{"compound": "ordered Ta0.5Nb0.5P", "space_group": "Imm2, orthorhombic", "method": "PBEsol", "average volume per atom [Å3/atom]": 15.5}
{"compound": "ordered Mg0.75Zn0.25O", "space_group": "P3m1, trigonal", "method": "rigid-ion Morse (force field)", "average volume per atom [Å3/atom]": 12.0}
{"compound": "AlAs3In5P2Sb", "space_group": "P1, triclinic", "method": "r2SCAN", "average volume per atom [Å3/atom]": 27.5}
{"compound": "ordered Al0.25In0.75", "space_group": "Pm-3m, cubic", "method": "LDA", "average volume per atom [Å3/atom]": 22.7}
{"compound": "CGeSi", "space_group": "P3m1, trigonal", "method": "PBEsol", "average volume per atom [Å3/atom]": 13.8}
{"compound": "wurtzite GaSb", "space_group": "P63mc", "method": "r2SCAN+D4", "average volume per atom [Å3/atom]": 28.4}
{"compound": "Cu3Li", "space_group": "I4/mmm, tetragonal", "method": "PBE", "average volume per atom [Å3/atom]": 12.1}
{"compound": "B4HfTa", "space_group": "Immm, orthorhombic", "method": "PBEsol", "average volume per atom [Å3/atom]": 9.4}
{"compound": "PtSi2Zr", "space_group": "Pmma, orthorhombic", "method": "LDA", "average volume per atom [Å3/atom]": 15.9}
{"compound": "GeHfRh", "space_group": "P-62m, hexagonal", "method": "PET-MAD-S 1.6 (machine-learned potential)", "average volume per atom [Å3/atom]": 16.3}
{"compound": "Ruddlesden-Popper Ba2O4Sn", "method": "rigid-ion Morse (force field)", "average volume per atom [Å3/atom]": 16.4, "expt.": "volume 16.17 Å³/atom (diffraction)"}
{"compound": "trigonal Te", "space_group": "P3121", "method": "PBEsol", "average volume per atom [Å3/atom]": 32.1, "expt.": "volume 33.94 Å³/atom (diffraction)"}